First-principles data

Experiment gives Cu2ZnSnS4 (I-4) a volume of 20.02 Å³/atom (293 K, diffraction). kesterite copper zinc tin sulfide was studied in DFT-PBEsol, where its mean atomic volume equals 19 A^3/atom. Measurements on Mg3NF3 (Pm-3m) find a volume of 10.71 Å³/atom (diffraction). Mg3NF3 (Pm-3m) was studied in DFT (LDA), where its mean atomic volume equals 10 A^3/atom. intermetallic CaPtAl3 (#107) was studied in DFT-HSE06, where its mean atomic volume equals 20 A^3/atom. Within DFT-PBEsol, HfPdGe (hafnium palladium germanide) (#62) is found to have a mean atomic volume of 16 A^3/atom. Mg2Cd2SSe3 (P3m1) (+2% biaxial strain in the (11-20) plane) was studied in DFT-r2SCAN, where its mean atomic volume equals 27 A^3/atom. Within HSE06+D3(BJ), Sn4S6TeSe (P1) is found to have a mean atomic volume of 24 A^3/atom. intermetallic HfZrZnIn (#139) (at 5 GPa) was studied in PET-MAD-S 1.6 (machine-learned potential), where its mean atomic volume equals 19 A^3/atom. ordered Si0.5Ge0.25Sn0.25 (#166) was studied in HISS, where its mean atomic volume equals 24 A^3/atom.